DFT results

compound; symmetry; method; remark; result; experimental value
Heusler TiCo2Sn; -; DFT-LDA; doubtful: it includes the strain energy of another functional's geometry; E_form -0.4 eV per atom; formation enthalpy = -154 kJ/mol (powder, 298 K, high-temperature direct synthesis calorimetry)
tetragonal Ca3Fe2O5Br2; No. 139; rev-vdW-DF2; doubtful; volume per atom 15 Å^3/atom; -